compound	space group	system	functional	remark	result	observed
tetragonal SiS<sub>2</sub>	I-42d, tetragonal	-	r²SCAN	-	density 2.28 g/cm³; energy above the convex hull of competing phases 22 meV atom⁻¹; cohesion energy 4.26 eV per atom	SiS2 (Ibam): cohesive energy = 4.21 eV per atom (heats of formation); SiS2 (orthorhombic, Ibam): density = 2.04 g/cm³
MoVFeO<sub>7</sub>	P-1, triclinic	-	r2SCAN+U	-	shear modulus μ 25 GPa; tensile modulus 68 GPa	-
Al<sub>2</sub>Cu<sub>2</sub>SeS<sub>3</sub>	C2, monoclinic	-	HSE06	-	calculated band gap E<sub>g</sub> 2.85 eV	-
Cd<sub>4</sub>PtPd<sub>15</sub> (111)	P4/mmm, tetragonal	-	r²SCAN	-	work function φ 4.64 eV	-
LiPbCl3	Cmcm	-	the RPA on the volume (on r2SCAN's orbitals)	-	equilibrium volume V<sub>0</sub> within the random phase approximation (RPA) 21.92 Å^3/atom	-
Al<sub>3</sub>Fe<sub>5</sub>B<sub>2</sub>	P4/mbm, tetragonal	-	r²SCAN	-	max. atomic moment 1.86 μ_B; magnetisation μ<sub>0M</sub> 0.00 T; abs(P(E<sub>F</sub>)) 0.00 %	-
Al<sub>3</sub>Fe<sub>4</sub>Si	P4/mmm, tetragonal	treated as non-magnetic	r²SCAN	-	shear modulus μ 130 GPa; tensile modulus 324 GPa	-
La<sub>5</sub>Sb<sub>3</sub>	P6<sub>3</sub>/mcm, hexagonal	-	r²SCAN	-	V/N 33.2 Å^3/atom	-
CuSbSe (301)	Pnma, orthorhombic	-	r2SCAN+rVV10	-	work function φ 4.78 eV	-
Sr3BiN	Pm-3m	-	AFQMC on the volume (against r2SCAN)	-	AFQMC volume correction -1.2 %	-
V3Si2O8	Pc	-	r2SCAN+U	-	magnetization M 0.00 μB per atom	-
delafossite LaCuO2	R-3m	-	r2SCAN+U	-	B<sub>0</sub> 107 GPa	bulk modulus = 154 GPa (delafossite, powder, 298 K, 3rd-order Birch-Murnaghan fit, high-pressure XRD)
realgar (As<sub>4</sub>S<sub>4</sub>)	-	(11-1)-oriented surface	r2SCAN+rVV10	-	valence band maximum below the vacuum level 5.67 eV	-
In<sub>5</sub>AgS<sub>8</sub>	Pmma, orthorhombic	treated as non-magnetic	r²SCAN	-	density 4.82 g/cm³; cohesion energy 3.48 eV per atom	In5AgS8 (spinel, Fd-3m): density = 4.85 g/cm³ (directly measured, not X-ray)
FeMn<sub>2</sub>Si (110)	F-43m, cubic	-	r²SCAN	-	surface energy σ 2.07 J m-2	-
InCa<sub>2</sub>	Pnma, orthorhombic	-	the RPA on formation and cohesion (on r2SCAN's orbitals)	-	E<sub>coh</sub> (RPA) 2.22 eV per atom	-
RaAlSi5O2N7	P1	-	HSE06	-	calculated direct gap E<sub>g</sub>^dir 5.79 eV	-
Sc<sub>3</sub>Te	Cmcm, orthorhombic	-	r²SCAN	the magnetic order is undecided	magnetization M 0.24 μB per atom	-
NbAs (114)	I4<sub>1</sub>md, tetragonal	-	r²SCAN	-	surface energy σ 2.05 J m-2	-
CoNi3Si4	Pm	-	r²SCAN	-	shear modulus μ 92 GPa; tensile modulus 237 GPa	-
Ga<sub>3</sub>Ti<sub>10</sub>Sb<sub>3</sub>	Fmm2, orthorhombic	-	r²SCAN	-	B<sub>0</sub> 126 GPa	-
Ru2CrGe	Fm-3m	-	r²SCAN	-	density 10.23 g/cm³; energy above the convex hull of competing phases -165 meV atom⁻¹; cohesion energy 5.29 eV per atom	-
YTiSi	P4/nmm	-	r²SCAN	-	B<sub>0</sub> 93 GPa	-
ZnTi<sub>3</sub>N (130)	Cmcm, orthorhombic	-	r²SCAN	-	work function φ 3.95 eV	-
chalcopyrite InAgTe<sub>2</sub>	-	-	r2SCAN+rVV10	-	V/N 33.4 Å^3/atom	volume = 33.02 Å³/atom (diffraction)
FeCu<sub>6</sub>O<sub>8</sub>	Fm-3m, cubic	-	r2SCAN+U+rVV10	the magnetic order is undecided	max. atomic moment 4.07 μ_B; magnetisation μ<sub>0M</sub> 0.25 T; abs(P(E<sub>F</sub>)) 67 %; energy of the lowest non-ferromagnetic order relative to the ferromagnetic state -38 meV per magnetic atom	-
Mn<sub>2</sub>BaO<sub>4</sub>	P2<sub>1</sub>/m, monoclinic	-	r2SCAN+U	-	magnetization M 0.00 μB per atom	-
VCuK<sub>2</sub>S<sub>4</sub>	Fddd, orthorhombic	-	r²SCAN	-	density 2.69 g/cm³; energy above the convex hull of competing phases -13 meV atom⁻¹; cohesion energy 3.96 eV per atom	-
AlCo<sub>3</sub>Mn<sub>2</sub>	P-3m1, trigonal	double counting: fixed, bands: pbesol, kelvin: 600	PBEsol+DMFT at 600 K with a fixed double counting, paramagnetic	-	DMFT bandgap E<sub>g</sub> in the PM phase 0.0 eV; long-time local moment from DMFT 3.24 μ_B; largest single-axis instantaneous local moment from dynamical mean-field theory 3.46 μ_B	-
L21 AlTiCo<sub>2</sub> (210)	-	-	r²SCAN	-	work function φ 4.09 eV	-
Fe3B2	P4/mbm	(201) surface	PBEsol	-	surface energy σ 2.67 J m-2	-
cubic BaF<sub>2</sub>	-	-	r²SCAN	-	density 4.90 g/cm³; energy above the convex hull of competing phases -848 meV atom⁻¹; cohesion energy 5.45 eV per atom	density = 4.886 g/cm³ (fluorite, 298 K, X-ray density), cohesive energy = 5.31 eV per atom (heats of formation)